First-principles data

With PBEsol, we obtain for Ga4PBiSb2 in P-42m a volume of 26.9 Å³/atom.
Calculations on a (110) slab of tetragonal Na3BrI2 in I4/mmm (9.4 Å film) with r2SCAN yield an ionization energy of 6.35 eV.
Calculations on a (10-10) slab of hexagonal Sc-Zn-Al compound Sc2Zn3Al in P63/mmc (13.6 Å film) with MACE-MPA-0 (machine-learned potential) yield a surface energy of 1.38 J/m2.
With PBEsol, we obtain for a Ge-on-Co substitution (Ge_Co) in tetragonal cobalt zirconium silicide Co2ZrSi2 in I4/mmm (1 in 10) a substitution energy of 2.27 eV.
With PBEsol, we obtain for a Rh-on-Co substitution (Rh_Co) (site 1 of 2) in hexagonal Ru-Co-Cu compound RuCo4Cu9 in P-6m2 (8.33% Rh) a lattice constant a of 2.510 Å, a lattice constant c of 29.27 Å, a mean distance from the doped site to its 12 nearest neighbours of 2.539 Å and a change in volume per atom of 0.836 %.
Calculations on the (101) surface of Ta5W4Al in P4/mmm (9.6 Å film) with HSE06 yield a work function of 3.91 eV.
Calculations on a two-dimensional crystal of orthorhombic magnesium tin oxide MgSnO2 in Pmm2 (2 layers) with HSE06 (remark: doubtful) yield an ionization energy of 4.08 eV.
With HSE06, we obtain for the (110) surface of CaYIr in F-43m (11.9 Å film) a work function of 3.06 eV.
Calculations on a neutral Mo vacancy in V6MoFe in P4/mmm (32-atom cell, from the pure elements) with r2SCAN-L (remark: doubtful: it includes the strain energy of another functional's geometry) yield a formation energy of 3.44 eV.
With PBEsol, we obtain for NiPd5Sn8 in P1 a density of states within about 0.4 eV of the Fermi level of 0.399 states/eV per atom and an energy of mixing from Ni3Sn4 and Pd3Sn4 in the C2/m structure of 5.299 meV/atom.
With r2SCAN, we obtain for tetragonal yttrium copper telluride Y5CuTe4 in I4/m a formation energy of -1.31 eV/atom.
Calculations on a neutral O interstitial (O_i) in hexagonal Au-Cu compound Au5Cu in P-62m (36-atom cell, Cu-rich) with PBEsol yield a formation energy of 0.90 eV.
With OFR2, we obtain for tetragonal plutonium palladium silicide PuPd2Si2 in I4/mmm (remark: not the ground state; doubtful: it includes the strain energy of another functional's geometry) a formation energy of -0.78 eV/atom.
Calculations on a (100) slab of tetragonal ordered Sr0.5Ca0.5Si2 in I-4m2 (4.3 Å film) with r2SCAN yield a density of states within about 0.2 eV of the Fermi level of 0.573 states/eV per atom.
Measurements on MgS (Fm-3m) find a volume of 17.61 Å³/atom (diffraction). With PET-OMAD-S+D3(BJ) (machine-learned potential), we obtain for MgS in Cm a volume of 21.9 Å³/atom.
With HSE06, we obtain for a neutral S-on-Se antisite in Pt2S2SeTe in P2/m (24-atom cell) a density of states within about 0.4 eV of the Fermi level of 0.081 states/eV per atom.